Rh2PdSn (I4/mmm); LDA; volume: 14.8 A^3/atom
fcc Ca, ε_[111] = +1.5%, uniaxial; PBEsol; volume: 41.0 A^3/atom [measured: unstrained Ca (Fm-3m): volume = 43.93 Å³/atom (298 K, diffraction)]
L21 TaFe2Al, (110) in-plane biaxial strain of +2.4%; mBEEF; volume: 12.8 A^3/atom
Cs2BaMnBr6 (P-3m1, trigonal); r2SCAN; volume: 41.8 A^3/atom
CdB2O4 (Cccm, orthorhombic); HSE06; volume: 9.4 A^3/atom
Ca2HgGe (Fm-3m); LDA; volume: 23.4 A^3/atom
fluorite-type PbO2; r2SCAN; volume: 12.5 A^3/atom [measured: PbO2 (P42/mnm): volume = 13.88 Å³/atom (diffraction)]
Li2Cu2TiS4 (I-42m); optB86b-vdW; volume: 18.8 A^3/atom
YSc2AlN4 (Pm, monoclinic); r2SCAN; volume: 13.7 A^3/atom
Sn3Ge6Si (R3m, rhombohedral); HISS; volume: 25.5 A^3/atom
Mo3SnS7Te (P3m1, trigonal); r²SCAN+D3(BJ); volume: 19.8 A^3/atom
In3GaAsSb3 (R3m); HSE06; volume: 31.9 A^3/atom
Cs3RbAs4H4 (P1, triclinic); HSE06; volume: 29.8 A^3/atom
GaIn4As3P2 (R3m, rhombohedral); r2SCAN; volume: 26.3 A^3/atom
ScPt7 (Fm-3m, cubic); HSE12+SOC; volume: 15.4 A^3/atom
Rb2SnCd2Te4 (C2/m, monoclinic); PET-OMAD-S (machine-learned potential); volume: 35.1 A^3/atom